## YMoN3 (yttrium molybdenum nitride) (C2/c, monoclinic), tantalum at the molybdenum position, 1 out of 8
HSE06 hybrid DFT results
unit-cell parameter a: 11.03 Å
b-axis lattice constant: 9.486 Å
unit-cell edge length c: 6.235 Å
mean distance between the dopant and its 4 nearest neighbours: 1.923 Å
relative change in volume per atom: 0.981 %

## Rh5AuIn4 intermetallic (P4/mmm, tetragonal)
r2SCAN meta-GGA results
unit-cell parameter a: 3.203 Å
unit-cell edge length c: 15.89 Å

## CaMgY2 intermetallic (P4mm, tetragonal)
r2SCAN meta-GGA results
unit-cell parameter a: 3.663 Å
unit-cell edge length c: 9.728 Å

## HfSn4Se10 (hafnium tin selenide) (P-3m1, trigonal), sulfur at the selenium position (site 2 of 5), S doping level: 2.5%
HSE06+D3 results
unit-cell parameter a: 3.794 Å
unit-cell edge length c: 31.76 Å
mean distance between the dopant and its 3 nearest neighbours: 2.550 Å
relative change in volume per atom: -0.121 %

## Zr3W3Al2C4 (P3m1)
r2SCAN meta-GGA results
unit-cell parameter a: 3.147 Å
unit-cell edge length c: 19.18 Å

## cubic SrTiO3 (Pm-3m), Ir substituting for Ti, 1 in 8
r2SCAN meta-GGA results
unit-cell parameter a: 3.911 Å
mean distance between the dopant and its 6 nearest neighbours: 1.977 Å
relative change in volume per atom: 0.294 %

## Ba2Zn4In3Sn intermetallic (P-4m2, tetragonal), aluminum at the zinc position (site 2 of 3), 1 out of 16
r2SCAN meta-GGA results
unit-cell parameter a: 4.707 Å
unit-cell edge length c: 11.53 Å
mean distance between the dopant and its 4 nearest neighbours: 2.806 Å
relative change in volume per atom: 0.151 %

## Zn3S2Se (Cmc21, orthorhombic), indium at the zinc position (site 3 of 3), In doping level: 8.33%
GGA-PBEsol results
unit-cell parameter a: 3.909 Å
b-axis lattice constant: 20.19 Å
unit-cell edge length c: 6.372 Å
mean distance between the dopant and its 4 nearest neighbours: 2.613 Å
relative change in volume per atom: 3.634 %

## Cd3ZnSe4 (cadmium zinc selenide) (Pm, monoclinic), antimony at the cadmium position (site 1 of 3), 1 out of 12
r2SCAN meta-GGA results
unit-cell parameter a: 7.065 Å
b-axis lattice constant: 4.207 Å
unit-cell edge length c: 7.377 Å
mean distance between the dopant and its 4 nearest neighbours: 2.825 Å
relative change in volume per atom: 0.676 %

## La5Sn2O12 (C2/m), Tl substituting for Sn, 1 in 4
r2SCAN meta-GGA results
unit-cell parameter a: 13.09 Å
b-axis lattice constant: 6.268 Å
unit-cell edge length c: 7.775 Å
mean distance between the dopant and its 6 nearest neighbours: 2.214 Å
relative change in volume per atom: 0.992 %

## SrMoF6 (strontium molybdenum fluoride) (P312, trigonal), lutetium at the strontium position, 1 out of 6
r2SCAN meta-GGA results
unit-cell parameter a: 5.375 Å
unit-cell edge length c: 5.273 Å
mean distance between the dopant and its 6 nearest neighbours: 2.141 Å
relative change in volume per atom: -2.168 %

## Lu2O2Se (P-3m1, trigonal)
HSE06 hybrid DFT results
unit-cell parameter a: 3.759 Å
unit-cell edge length c: 6.710 Å
ρ_calc: 9.319 g/cc
mean nearest-neighbour distance: 2.377 Å
shortest interatomic distance d_min: 2.241 Å
observed: a = 3.741 Å (single crystal, 100 K, single-crystal X-ray diffraction)

## Ta2Fe6B (Fm-3m)
GGA-PBEsol results
unit-cell parameter a: 7.352 Å

## MoSiC2 (P-4m2, tetragonal), chromium at the molybdenum position, Cr doping level: 12.5%
GGA-PBEsol results
unit-cell parameter a: 3.115 Å
unit-cell edge length c: 4.743 Å
mean distance between the dopant and its 4 nearest neighbours: 1.963 Å
relative change in volume per atom: -0.985 %

## CrZrTaC3 (chromium zirconium tantalum carbide) (Imm2, orthorhombic), chlorine at the carbon position (site 3 of 3), 1 out of 15
GGA-PBEsol results
unit-cell parameter a: 3.146 Å
b-axis lattice constant: 4.521 Å
unit-cell edge length c: 9.388 Å
mean distance between the dopant and its 6 nearest neighbours: 2.500 Å
relative change in volume per atom: 2.863 %

## Hf4NbC5 (hafnium niobium carbide) (I4/m, tetragonal), molybdenum at the niobium position, 1 out of 4
r2SCAN meta-GGA results
unit-cell parameter a: 7.267 Å
unit-cell edge length c: 4.598 Å
mean distance between the dopant and its 6 nearest neighbours: 2.272 Å
relative change in volume per atom: -0.498 %

## Fr2KAlCl6 (francium potassium aluminum chloride) (Fm-3m, cubic), cesium at the potassium position, 1 out of 4
r2SCAN meta-GGA results
unit-cell parameter a: 10.82 Å
mean distance between the dopant and its 6 nearest neighbours: 3.137 Å
relative change in volume per atom: 3.417 %

## YMn8Fe4 intermetallic (I4/mmm, tetragonal)
r2SCAN meta-GGA results
remark: doubtful: the cell may not be fully relaxed
unit-cell parameter a: 8.813 Å
unit-cell edge length c: 4.760 Å

## InGa4Al3As8 (indium gallium aluminum arsenide) (Pm, monoclinic), mercury at the aluminum position (site 1 of 3), 1 out of 6
r2SCAN meta-GGA results
unit-cell parameter a: 6.988 Å
b-axis lattice constant: 4.064 Å
unit-cell edge length c: 13.59 Å
mean distance between the dopant and its 4 nearest neighbours: 2.594 Å
relative change in volume per atom: 1.182 %

## MgY3Zn4 intermetallic (R-3m, rhombohedral), manganese at the magnesium position, 1 out of 4
r2SCAN meta-GGA results
unit-cell parameter a: 4.905 Å
unit-cell edge length c: 24.43 Å
mean distance between the dopant and its 14 nearest neighbours: 3.162 Å
relative change in volume per atom: -0.681 %

## L12 FePd3 (Pm-3m)
r2SCAN meta-GGA results
unit-cell parameter a: 3.860 Å
observed: a = 3.848 Å (L1_2)

## MgPb2Sn2Se5 (Imm2)
HSE06 hybrid DFT results
unit-cell parameter a: 4.195 Å
b-axis lattice constant: 6.037 Å
unit-cell edge length c: 21.27 Å
ρ_calc: 6.603 g/cc
mean nearest-neighbour distance: 2.905 Å
shortest interatomic distance d_min: 2.783 Å

## CaAlAsO (P63mc)
HSE06 hybrid DFT results
unit-cell parameter a: 3.898 Å
unit-cell edge length c: 11.33 Å
ρ_calc: 3.519 g/cc
mean nearest-neighbour distance: 2.076 Å
shortest interatomic distance d_min: 1.749 Å

## AgC4N3 (Ima2, orthorhombic), rhodium at the silver position, Rh doping level: 16.7%
r2SCAN+rVV10 results
unit-cell parameter a: 7.776 Å
b-axis lattice constant: 9.596 Å
unit-cell edge length c: 6.163 Å
relative change in volume per atom: -3.131 %